When Bi$_{2}$Sc$_{2}$HfSnO$_{12}$ (space group Cmm2) is calculated with r²SCAN+rVV10, the energy of formation is -2.4 eV per atom.
When Cd$_{2}$Al$_{6}$Te$_{11}$ (space group C2) is calculated with r²SCAN+rVV10, the energy of formation is -0.5 eV per atom.
When KBaScWO$_{6}$ (space group F$\bar{4}$3m) is calculated with r²SCAN, the energy of formation is -3.0 eV per atom.
When SrLaMgTaO$_{6}$ (space group P2$_{1}$) is calculated with HSE, the energy of formation is -3.2 eV per atom.
When Lu$_{2}$Re$_{3}$Al (space group P6$_{3}$/mmc) is calculated with r²SCAN, the energy of formation is -0.4 eV per atom.
When Ba$_{6}$Mg$_{23}$ (space group Fm$\bar{3}$m) is calculated with GGA-PBEsol, the energy of formation is -0.1 eV per atom.
When BaZrAs$_{2}$ (space group R$\bar{3}$m) is calculated with r²SCAN, the energy of formation is -1.3 eV per atom.
When Th$_{6}$Pt$_{4}$Sn$_{3}$ (space group I4/mcm) is calculated with r²SCAN, the energy of formation is -1.0 eV per atom.
We ran r²SCAN on Co$_{3}$Pd (space group P4/nmm) and found that its energy of formation is 0.0 eV per atom.
When TiGeSe (space group P4/nmm) is calculated with r²SCAN, the energy of formation is -0.9 eV per atom.
We ran r²SCAN on Li6CdGe3Te2Se4S4 (space group Pc) and found that its energy of formation is -0.9 eV per atom.
We ran GGA-PBEsol on Pt$_{3}$Ag$_{2}$P (space group P4$_{3}$32) and found that its energy of formation is -0.3 eV per atom.
We ran r²SCAN+rVV10 on ordered Hg$_{0.8}$Cd$_{0.2}$Te (space group P2$_{1}$) and found that its energy of formation is -0.2 eV per atom.
We ran r²SCAN+rVV10 on GaTaW$_{11}$Se$_{6}$S$_{18}$ (space group P6$_{3}$/mcm) and found that its energy of formation is -0.8 eV per atom.
We ran r²SCAN+rVV10 on Bi$_{2}$Cr$_{3}$O$_{12}$ (space group C2/c) and found that its energy of formation is -1.7 eV per atom.
We ran r²SCAN on 4H-GaSb and found that its energy of formation is -0.2 eV per atom. As measured, GaSb (F-43m) has a formation enthalpy of -41.8 kJ/mol (298 K).
We ran r²SCAN on NaAu$_{4}$In$_{2}$ (space group I4/mmm) and found that its energy of formation is -0.3 eV per atom.
We ran HSE on BaCaAgIO$_{6}$ (space group Cm) and found that its energy of formation is -1.5 eV per atom.
We ran r²SCAN on TaTc$_{24}$Sn$_{4}$ (space group I$\bar{4}$3m) (spin polarization neglected) and found that its energy of formation is 0.0 eV per atom.
When Mo$_{2}$O$_{3}$ (space group R$\bar{3}$c) is calculated with r²SCAN+U, the energy of formation is -1.9 eV per atom.
When La2Pd3Ga5 (space group Ibam) is calculated with r²SCAN, the energy of formation is -0.9 eV per atom.
When YScZrPbB$_{3}$N (space group P$\bar{6}$m2) is calculated with r²SCAN, the energy of formation is -1.0 eV per atom.
When BeV$_{2}$O$_{6}$ (space group P$\bar{1}$) is calculated with r²SCAN+U, the energy of formation is -2.4 eV per atom.
We ran r²SCAN on BaCd2WN4 (space group I-42m) and found that its energy of formation is -0.5 eV per atom.
We ran r²SCAN on Ba$_{2}$Cu$_{2}$(SO$_{4}$)Se$_{2}$ (space group C2) and found that its energy of formation is -1.7 eV per atom.
We ran r²SCAN+rVV10 on Sr$_{4}$PtBO$_{3}$N (space group Imm2) and found that its energy of formation is -2.0 eV per atom.
We ran r²SCAN on ZrTaN2 (space group P63/mmc) and found that its energy of formation is -1.5 eV per atom.
We ran r²SCAN on Nb$_{3}$WIr$_{2}$Pt$_{6}$ (space group Pmm2) and found that its energy of formation is -0.6 eV per atom.
When FePt (space group Pmma) is calculated with r²SCAN, the energy of formation is -0.3 eV per atom. As measured, FePt (P4/mmm) has a formation enthalpy of -46 kJ/mol (high-temperature direct synthesis calorimetry).
We ran HSE06+D3 on CuC$_{12}$As$_{4}$N$_{12}$F$_{31}$ (space group P1) and found that its energy of formation is -1.2 eV per atom.
When RbMgAlP$_{2}$ (space group P2/c) is calculated with r²SCAN, the energy of formation is -0.8 eV per atom.
We ran r²SCAN on ordered K$_{0.125}$Na$_{0.875}$ (space group Fm$\bar{3}$m) and found that its energy of formation is 0.0 eV per atom.